Calculated properties

Within vdW-DF2, a (010)-oriented film of Sc7Rh2Se2 (≈14-Å-thick layer, indices in the ordered crystal's lattice basis) is found to have an electron work function of 4.13 eV.
Within r²SCAN, tetragonal MgZn5B2N6 [I4/mmm, tetragonal] is found to have a volume per atom of 10.4 Å³/atom.
hexagonal YAgAl [P-6m2, hexagonal] was studied in rev-vdW-DF2, where its DOS near EF (about ±0.4 eV) equals 0.631 states/eV per atom.
Within r²SCAN, the (110) surface of Nb3Ir4Zn [P4/mmm] (4.0 Å film) is found to have an electron work function of 4.42 eV.
Experiment gives YSb (Fm-3m) a volume of 29.28 Å³/atom (diffraction). Within r2SCAN+rVV10, rock-salt yttrium monoantimonide is found to have a volume per atom of 29.7 Å³/atom.
Within PBEsol, a neutral O interstitial in SrN6 [Fddd] (56-atom cell, N-rich) is found to have a defect formation energy of 0.66 eV.
The (101) surface of tetragonal MgIn2Se4 (magnesium indium selenide) [I-42m, tetragonal] (20.7 Å thick layer) was studied in r²SCAN, where its E_vac − E_CBM equals 4.87 eV.
tetragonal MnFe3PtNi3 (110) [P4mm, tetragonal] (3.7 Å thick layer) was studied in WC (remark: doubtful: it includes the strain energy of another functional's geometry), where its γ_surf equals 2.62 J/m2.
Fe4PdNi7 [P-1] was studied in PBEsol, where its incompressibility equals 212 GPa.
tetragonal Pt2Cu3 (110) [P42/m, tetragonal] (8.2 Å thick layer) was studied in WC (remark: doubtful: it includes the strain energy of another functional's geometry), where its γ_surf equals 2.17 J/m2.
monoclinic Y2Fe2In [P2/m, monoclinic] was studied in PBEsol, where its Debye temperature ΘD from the average sound velocity equals 295.0 K.
Within r²SCAN, the neutral Cu vacancy in cubic ordered CuI0.75Cl0.25 [P-43m, cubic] (32-site supercell) is found to have an average outward displacement of the defect's nearest neighbors of -0.006 Å and a maximum atomic displacement in the host lattice of 0.175 Å.
Within PBEsol, the neutral O vacancy (next to 1 Ga, 1 Mn and 1 Sb) in orthorhombic MnGa2SbO8 [Cmmm, orthorhombic] (relative to the pure elements, supercell of 24 atoms) is found to have a defect formation energy of 1.56 eV.
tetragonal CuAuAl2Se4 [I-4, tetragonal] was studied in HSE06, where its formation energy from the elements equals -0.71 eV atom⁻¹.
orthorhombic Ir2Si [Pnma, orthorhombic] was studied in PBEsol, where its DOS near EF (about ±0.4 eV) equals 0.476 states/eV per atom.
Within mBEEF, a neutral Ti-on-Nb antisite defect (6-fold site) in monoclinic ZnTiNb2O8 [P2, monoclinic] (24-site supercell) is found to have a total magnetization of the cell of 1 μB and a maximum local spin moment of 0.422 μB.
The neutral Mn vacancy in monoclinic MnGeCl4 [C2/m, monoclinic] (36-site supercell) was studied in PBEsol+DMFT, where its maximum long-time d-shell magnetic moment in the paramagnetic phase equals 4.858 μB and its largest instantaneous d-shell magnetic moment equals 4.872 μB.
Within LDA, Ge substituting for Ga (5-fold site) in LaGa6 [P4/nbm] (1 in 24) is found to have a DOS near EF (about ±0.4 eV) of 0.227 states/eV per atom.
A neutral Ge-on-Ni antisite defect (4-fold site) in tetragonal Y2Ni3IrGe4 [P-4m2, tetragonal] (30-site supercell) was studied in PBEsol, where its DOS near EF (about ±0.4 eV) equals 0.448 states/eV per atom.
Within HSE06, tetragonal Y4Au3Zn (110) [P4/mmm, tetragonal] (10.1 Å thick layer) is found to have an electron work function of 3.42 eV.
Within HSE06, monoclinic Ti2Ru5Al3 (110) [P2/m, monoclinic] (5.5 Å thick layer) is found to have a DOS near EF (about ±0.2 eV) of 0.328 states/eV per atom.
Within HSE06, a neutral C vacancy in Hf2ZnC [P21/m] (32-atom cell) is found to have a DOS near EF (about ±0.4 eV) of 0.361 states/eV per atom.
Pb incorporated on the Al sublattice in monoclinic AlBiS2 [C2/m, monoclinic] (on 1 of 8 sublattice sites) was studied in HSE06 (remark: doubtful), where its DOS near EF (about ±0.4 eV) equals 0.131 states/eV per atom.
Within r²SCAN, the neutral vanadium vacancy (site 2 of 4) in orthorhombic ordered V3W0.5Mo0.5 [Amm2, orthorhombic] (relative to the pure elements, supercell of 32 atoms) is found to have a defect formation energy of 3.33 eV.
The neutral Ga vacancy in orthorhombic FeInGaO4 [Imma, orthorhombic] (28-site supercell) was studied in r²SCAN, where its DOS near EF (about ±0.4 eV) equals 0.198 states/eV per atom, its spin polarisation near the Fermi level equals -99.12 %, its total magnetization of the cell equals 19 μB and its maximum local spin moment equals 3.951 μB.
Within PBEsol, orthorhombic Ta3V2Mo3 (010) [Immm, orthorhombic] (6.7 Å thick layer) is found to have a theoretical band gap Eg of 0.00 eV.
tetragonal YTiGe (100) [I4/mmm, tetragonal] (6.0 Å thick layer) was studied in r²SCAN, where its γ_surf equals 1.69 J/m2.
Within HSE06, S incorporated on the O sublattice (site 3 of 4) in orthorhombic La3AlO6 [Cmc21, orthorhombic] (on 1 of 24 sublattice sites) is found to have a theoretical largest energy gap near the Fermi level of 5.365 eV and a theoretical HOMO-LUMO gap of 5.365 eV.
Within HSE03, NiAuSn8Sb10 [Cmmm] is found to have a theoretical band gap Eg of 0.00 eV.
The (010) surface of Sr2N2Cl [C2/c] (4.1 Å film) was studied in r2SCAN+SOC, where its electron work function equals 1.62 eV.
Within r²SCAN, triclinic ZrV9Mo2Si4 [P1, triclinic] (dopants close together) is found to have a shortest Zr–Zr distance of 2.972 Å.
WMo2Ru5 [Fmm2] was studied in HISS, where its volume per atom equals 14.0 Å³/atom.